Simulation summary

With DFT (PBE), we obtain for KNaPbN2 (space group P-4m2) (-0.75% uniaxial strain along [110]) a mean lateral strain ε_lat of 0.132 %. Calculations on hexagonal WSi2 with CHGNet 0.3.0 (machine-learned potential) yield a bulk modulus B of 132 GPa. Experimentally, WSi2 (I4/mmm) has a bulk modulus of 222 GPa. Calculations on tetragonal Ni3Pd2Fe4Mn (space group P4mm, #99) (uniaxial strain ε = +1.5% along [100]) with DFT (PBE) yield a volume per atom of 12.6 Å3/atom. With DFT (PBEsol), we obtain for monoclinic InCu2ScO4 (space group C2/m, #12) (remark: doubtful) a hole effective mass (harmonic mean over directions) of 3.298 m₀. With hybrid DFT (HSE06), we obtain for trigonal GeSi11 (space group P3m1, #156) a computed minimum vertical band gap of 2.103 eV. Calculations on TaSiAs (space group P4/nmm) with DFT (PBE) yield a frequency of the lowest Γ-point optical mode (negative values denote imaginary frequencies) of 90.73 cm-1. Calculations on monoclinic WK2O4 (space group C2/m, #12) with MACE-MPA-0 (machine-learned potential) yield a volume per atom of 19.8 Å3/atom. Experimentally, it has a volume of 18.36 Å³/atom (diffraction). Calculations on smithsonite (ZnCO3) ((10-10) biaxial strain, ε∥ = +3%, ε⊥ = 0) with mBJ yield a conduction-band effective mass of 0.80 m₀. With vdW-DF-C09, we obtain for Fe5Co4Pd (space group P4/mmm) (+1% biaxial strain in the (001) plane) a total magnetic moment per atom of 2.13 Bohr magnetons per atom. Calculations on CoCuZn4Hg4 (space group Cmm2) (-2.4% uniaxial strain along [100]) with SevenNet-0 (machine-learned potential) yield a volume per atom of 20.8 Å3/atom. With DFT (PBE), we obtain for trigonal Cd6SeSTe4 (space group P3, #143) a conduction-band effective mass of 0.05 m₀. Calculations on monoclinic BiAuS4 (space group P2/m, #10) with SevenNet-l3i5 (machine-learned potential) yield an enthalpy of formation of -0.09 eV per atom.